First-principles data

Q: What does PET-OMat-S (machine-learned potential) give for Co1 Ge2 Pd3 Si2 (space group Pm) (external pressure of 3 GPa)?
A: The volume is 14.6 Å³/atom.

As measured, Al2O3 (R-3c) has a volume of 8.47 Å³/atom (diffraction).
Task: estimate the GGA-PBEsol result for Al2O3 (space group R3m).
Answer: volume 9.1 Å³/atom

Task: estimate the GGA-PBE result for C5 Nb4 W1 (space group R-3m).
Answer: volume 11.1 Å³/atom

In the lab, KI (Fm-3m) at ambient pressure shows a volume of 44.09 Å³/atom (diffraction).
Task: estimate the MACE-MPA-0 (machine-learned potential) result for KI (space group P63/mmc) (at 3 GPa).
Answer: volume 38.3 Å³/atom

Q: What does PET-OMat-S (machine-learned potential) give for Al2 Be2 Ni1 Zn1 (space group Pm)?
A: The volume is 13.2 Å³/atom.

Task: estimate the MACE-MPA-0 (machine-learned potential) result for lanthanum disilicide (space group P4132).
Answer: volume 22.3 Å³/atom

Task: estimate the GGA-PBE result for C2 Ta1 V1 (space group P-6) (ε_biax = +2.4% in the (11-20) plane).
Answer: volume 11.1 Å³/atom

Task: estimate the r2SCAN+rVV10 result for Mg2 O1 S1 (space group P4/mmm).
Answer: volume 13.7 Å³/atom

Measurements on VO2 (P42/mnm) at ambient pressure find a volume of 9.77 Å³/atom (diffraction).
Q: What does GGA-PBE give for rutile vanadium(IV) oxide (space group P42/mnm) (external pressure of 3 GPa)?
A: The volume is 9.8 Å³/atom.

Task: estimate the GFN1-xTB (tight binding) result for ordered Ge0.1Si0.9 (space group Cm).
Answer: volume 22.2 Å³/atom

Q: What does GGA-PBE give for ordered Ba0.5Sr0.5Pt5 (space group P6/mmm)?
A: The volume is 19.4 Å³/atom.

Task: estimate the r²SCAN result for Al1 Co2 Ta1 (space group P4/mmm) (ferromagnetic) (remark: doubtful).
Answer: volume 13.1 Å³/atom

Task: estimate the DFT-LDA result for Ag2 Al1 In1 O4 (space group P1).
Answer: volume 12.4 Å³/atom

In experiments on unstrained Ag1 As1 Sr1 (P63/mmc), the volume is 24.55 Å³/atom (diffraction).
Task: estimate the DFT-LDA result for Ag1 As1 Sr1 (space group P63/mmc) (-2.4% axial strain in the [1-100] direction).
Answer: volume 23.0 Å³/atom

When Ta2O5 (Pmmm) is measured, the volume is 12.73 Å³/atom (diffraction).
Q: What does CHGNet 0.3.0+D3(BJ) (machine-learned potential) give for ditantalum pentoxide (space group Cmcm)?
A: The volume is 14.2 Å³/atom.

Q: What does PBE+U give for KNa3GdPb6 (space group P63/mmc)?
A: The volume is 33.0 Å³/atom.